GLLB-SC gives BeO (space group I4/m) (under biaxial strain of +4.5% in the (001) plane) a theoretical smallest valence-to-conduction band gap at the same k-point of 9.619 eV. In experiments on unstrained BeO (wurtzite, P63mc), the band gap is 10.6 eV.